{"compound": "Y12Bi3PO28", "space_group": "C2/m", "method": "r2SCANh", "E_form [eV atom⁻¹]": -3.08}
{"compound": "trigonal BaZnO2", "space_group": "P3121", "method": "fully quasi-harmonic phonons in HSE06 (with r2SCAN's k-mesh correction)", "HSE06 fully quasi-harmonic mean linear CTE at 300 K [10⁻⁶/K]": 10.9}
{"compound": "rhombohedral HfZr7O8Se8", "space_group": "R3", "method": "r2SCANh", "magnetic moment [μ_B/atom]": 0.00}
{"compound": "hexagonal Mn6GaGe", "space_group": "P-6m2", "method": "DFT-r2SCAN", "site magnetic moment (max.) [μB]": 3.69, "net magnetization [T]": 0.61, "magnitude of the spin polarization at the Fermi level [%]": 32, "energy of the lowest non-ferromagnetic order relative to the ferromagnetic state [meV per magnetic atom]": -86}
{"compound": "1T-HfTe2", "space_group": "P-3m1", "method": "DFT-r2SCAN", "E_form [eV atom⁻¹]": -0.99}
{"compound": "monoclinic Cs2AgHg2Br8", "space_group": "C2/m", "method": "r2SCAN+rVV10", "E_form [eV atom⁻¹]": -0.99}
{"compound": "RbY3Pt8", "space_group": "R3m", "method": "DFT-PBEsol", "shear modulus G [GPa]": 64, "tensile modulus [GPa]": 170}
{"compound": "cubic Nb3Mo", "space_group": "Fm-3m", "system": "(2 1 0) facet", "method": "DFT-r2SCAN", "specific surface energy [J/m²]": 2.65}
{"compound": "defect chalcopyrite MnGa2Se4", "method": "DFT-HSE06", "calculated smallest direct gap [eV]": 2.70, "calculated band gap in the presence of spin-orbit coupling [eV]": 2.65, "measured": "band gap = 2.67 eV (defective chalcopyrite, single crystal, 0 K, temperature-dependent optical absorption)"}
{"compound": "Cd12Zn4SeS15", "space_group": "R3m", "method": "r2SCANh", "calculated band gap Eg [eV]": 2.28}
{"compound": "trigonal Mg4Sb2O9", "space_group": "P-3c1", "method": "DFT-r2SCAN", "ρ [g/cm3]": 5.00, "E_hull (compound itself excluded from the hull) [meV/atom]": -12, "E_coh [eV atom⁻¹]": 4.86}
{"compound": "Al2WO6", "space_group": "P-31m", "system": "Cl on O's site", "method": "the study of a defect in HSE06 (with r2SCAN's lattice and size correction)", "depth of the defect donor level from the conduction band edge (HSE06 hybrid functional) [eV]": 0.79, "HSE06 ionization energy of the deepest defect level, measured from the nearer band edge [eV]": 0.79}
{"compound": "monoclinic AgCdInS3", "space_group": "P21", "method": "DFT-HSE06", "calculated band gap Eg [eV]": 1.73}
{"compound": "orthorhombic RaGe2O5", "space_group": "Cmce", "method": "derived from a search for surface states (r2SCAN)", "fraction of the bulk semilocal band gap retained at the surface [%]": 99}
{"compound": "trigonal Nb10Ge7", "space_group": "P-31m", "system": "(11-20) facet", "method": "DFT-r2SCAN", "work function [eV]": 4.56}
{"compound": "MgZr2N", "space_group": "R-3m", "method": "DFT-r2SCAN", "E_form [eV atom⁻¹]": -0.97}
{"compound": "monoclinic Ag3BiSe2S2", "space_group": "C2", "method": "r2SCAN+rVV10", "E_form [eV atom⁻¹]": -0.07}
{"compound": "orthorhombic SrRhPb", "space_group": "Pnma", "system": "(1 0 0) facet", "method": "DFT-r2SCAN", "work function [eV]": 2.37}
{"compound": "monoclinic Hf5Zr2N2", "space_group": "C2/m", "system": "P(i) center", "method": "DFT-r2SCAN", "E_bind (single P interstitial) [eV]": 2.06, "relaxation volume of one P interstitial [Å³]": 17.2, "net spin moment change of the simulation cell after inserting one phosphorus atom [μB]": 0.00}
{"compound": "Pb2P2Se6", "space_group": "P21/c", "method": "DFT-HSE06", "hole Fermi surface complexity factor (HSE06)": 4.8, "smallest principal hole effective mass (HSE06) [mₑ]": 1.19, "largest principal hole effective mass (HSE06) [mₑ]": 2.67, "HSE06 minimum direct VB1–VB2 splitting near the VBM [eV]": 0.03, "assured hole complexity factor calculated with the HSE06 hybrid functional": 2.9, "assured HSE06 hole DOS effective mass [mₑ]": 3.53}
{"compound": "orthorhombic BaSiN2", "space_group": "Cmce", "method": "DFT-HSE06", "smallest HSE06 direct gap between the first and second conduction bands near the band edge (up to 5 eV) [eV]": 0.01}
{"compound": "cubic MnZrF6", "method": "r2SCAN+U", "V/N [Å³ per atom]": 17.5}
{"compound": "Au", "space_group": "Fm-3m", "system": "face: (1 0 0)", "method": "RPBE", "remark": "on (100)", "potential of zero charge (RPBE) [V]": 0.28, "RPBE electric double-layer capacitance [μF/cm²]": 13.8}
{"compound": "tetragonal Bi31FeO32Se16", "space_group": "P4mm", "method": "DFT-r2SCAN", "ρ [g/cm3]": 9.31, "E_hull (compound itself excluded from the hull) [meV/atom]": 19, "E_coh [eV atom⁻¹]": 3.62}